DFT results

formula & space group & system & method & calculated energy gap [eV] & experiment \\
\hline
VPd$_{3}$(0001) surface & No. 194 & 8.8 Å thick film & HISS & 0.00 & - \\
NbMoSi(001) surface & No. 62 & 4.0 Å thick film & HSE12s & 0.00 & - \\
NaCaClBr$_{2}$(100) surface & No. 63 & 6.2 Å thick film & DFT-HSE06 & 4.78 & - \\
Al$_{2}$Ga$_{4}$SeS$_{5}$ & No. 8 & - & DFT (LDA) & 1.56 & - \\
Au$_{4}$Cu(100) surface & No. 87 & 12.8 Å thick film & DFT-HSE06 & 0.00 & - \\
Fr4RbBr5 & Immm & (100) surface, 5.1 Å film & HSEsol & 4.86 & - \\
YScSi & No. 139 & - & DFT-r2SCAN & 0.00 & - \\
Sc3Au2Zn4 & C2/m & - & BLYP & 0.00 & - \\
Bi$_{2}$O$_{3}$(010) surface & No. 60 & 10.4 Å thick film & HISS & 3.92 & bulk Bi2O3 (α, monoclinic, P21/c): band gap = 2.8 eV \\
WPd$_{3}$(100) surface & No. 59 & 9.0 Å thick film & rev-vdW-DF2 & 0.00 & - \\
foordite SnNb$_{2}$O$_{6}$(001) surface & - & 8.3 Å thick film & HSE03 & 3.26 & bulk SnNb2O6 (C2/c): band gap = 2.4 eV \\
GeC & No. 36 & - & DFT-r2SCAN & 2.35 & - \\